Benchmark for La4Pd10In21 (C2/m)

### Volume
| source | value | notes |
|---|---|---|
| lab | 21.19 Å³/atom | diffraction |
| DFT (r2SCAN) | 21.75 Å³/atom | calculated |